Formula & Symmetry & Case & Theory & Remark & Result & measured \\
\hline
C$_{14}$H$_8$CuP$_6$O$_2$ & P$\bar{1}$, no. 2 & at 3 GPa & rVV10 & - & density of electronic states g(E) within roughly 0.4 eV on either side of the Fermi level 0.104 states/eV per atom & - \\
FK$_3$O$_4$Se & I4/mcm, no. 140 & - & CAM-B3LYP & - & calculated VBM–CBM gap 9.3 eV & - \\
dicobalt boride & I4/mcm, no. 140 & spins alternating (001) planes & N12 & - & volume 8 Å³/atom & Co2B (I4/mcm): volume = 8.85 Å³/atom (diffraction) \\
S$_7$Y$_2$Zr$_2$ & Fd$\bar{3}$m, no. 227 & - & SevenNet-0 (machine-learned potential) & - & isotropic aggregate V$_P$ 5.432 km s⁻¹; polycrystalline shear wave velocity 2.575 km s⁻¹; elastic Debye temperature θ$_D$ 301.1 K & - \\
SrGeCl6 & Fm-3m & - & DFT-PBEsol & - & lowest q = 0 optical phonon frequency ν$_{opt}$ (minus sign if imaginary) -52.17 1/cm & - \\
Pb$_4$SSe$_4$Sr & Immm, no. 71 & -2% biaxial strain in the (100) plane & PET-MAD-S 1.6 (machine-learned potential) & - & strain energy per atom 6.657 meV/atom; mean biaxial stress (tension positive) -1.903 GPa & - \\
Cl$_8$CsF$_4$K$_3$ & I4/mmm, no. 139 & - & PET-MAD-S 1.6 (machine-learned potential) & - & polycrystalline shear modulus in the Voigt-Reuss-Hill approximation 5.99 GPa; aggregate Young's modulus Y (VRH) 16.49 GPa; stiffness matrix element C11 33.84 GPa; stiffness matrix element C12 14.71 GPa; stiffness matrix element C13 6.16 GPa; stiffness matrix element C33 90.45 GPa & - \\
Pb$_3$Ru$_7$ & C2/m, no. 12 & - & r²SCAN+SOC & doubtful: it includes the strain energy of another functional's geometry & ΔE$_f$ 0.6 eV per atom & - \\
FeSe$_2$Tl & C2/m, no. 12 & -3% uniaxial strain along [010] & DFT-HSE06 & not the ground state; doubtful & strain energy per atom 5.806 meV/atom; uniaxial stress (tension positive) -2.361 GPa & - \\
Fe$_{13}$Ge$_3$ & Pm$\bar{3}$m, no. 221 & -1.5% uniaxial strain along [111] & HSE12s & - & net magnetization 2.3 μ_B/atom & - \\
Ca$_4$CdPb$_2$ & R$\bar{3}$m, no. 166 & - & N12 & - & bulk modulus 30 GPa & - \\
C$_2$H$_6$Hg & P2$_1$/c, no. 14 & - & HSE06+D3 & - & calculated VBM–CBM gap 5.2 eV & - \\
NbSi6C3Ge4 & R3m & - & DFT-r2SCAN & - & density of electronic states g(E) within roughly 0.4 eV on either side of the Fermi level 0.224 states/eV per atom & - \\
As$_2$CuSrZn & I$\bar{4}$m2, no. 119 & - & PET-MAD-S 1.6 (machine-learned potential) & - & polycrystalline shear modulus in the Voigt-Reuss-Hill approximation 20.53 GPa; aggregate Young's modulus Y (VRH) 55.30 GPa; stiffness matrix element C11 116.6 GPa; stiffness matrix element C12 24.00 GPa; stiffness matrix element C13 52.04 GPa; stiffness matrix element C33 63.12 GPa & - \\
MnNiTa$_2$ & P4/mmm, no. 123 & on the lattice of Ta2MnRu & DFT-PBEsol & - & nearest-neighbor distance averaged over all atoms 2.660 Å; mean bond length between the Ni site and its 14 nearest neighbours 2.859 Å & - \\
AuEu$_2$Ge & Fm$\bar{3}$m, no. 225 & +2.25% shear strain between [001] and [110] & SCAN & - & net magnetization 3.4 μ_B/atom & - \\
C2H6Zn & P21/c & - & PBEsol+D3(BJ) & doubtful & directional harmonic mean hole mass ⟨1/m$_h$*⟩⁻¹ 2.050 m_e & - \\
Hf5Ir & C2/m & on the lattice of Ta5Ir & DFT-HSE06 & - & calculated VBM–CBM gap 0.0 eV & - \\
C$_2$H$_7$N$_3$O$_2$ & P$\bar{1}$, no. 2 & at 1 GPa & r²SCAN+D4 & doubtful & directional harmonic mean hole mass ⟨1/m$_h$*⟩⁻¹ 3.176 m_e & - \\
Co$_3$O$_4$Sr & P4/mmm, no. 123 & - & MACE-MPA-0 (machine-learned potential) & - & lowest q = 0 optical phonon frequency ν$_{opt}$ (minus sign if imaginary) -44.26 1/cm & - \\
AgAu$_5$Pd$_6$ & P2/m, no. 10 & - & EAM (force field) & - & lowest q = 0 optical phonon frequency ν$_{opt}$ (minus sign if imaginary) 55.88 1/cm & - \\
AlFeLa$_2$O$_6$ & P4/mmm, no. 123 & - & DFT-PBEsol & - & calculated VBM–CBM gap 0.0 eV & - \\
Ru7Co & P-6m2 & - & DFT-r2SCAN & - & net magnetization 0.2 μ_B/atom & - \\
La$_5$Pb$_3$Zn & P6$_3$/mcm, no. 193 & -1.6% biaxial strain in the (0001) plane & DFT-PBEsol & - & density of electronic states g(E) within roughly 0.4 eV on either side of the Fermi level 1.136 states/eV per atom; strain energy per atom 6.600 meV/atom; mean biaxial stress (tension positive) -2.060 GPa & - \\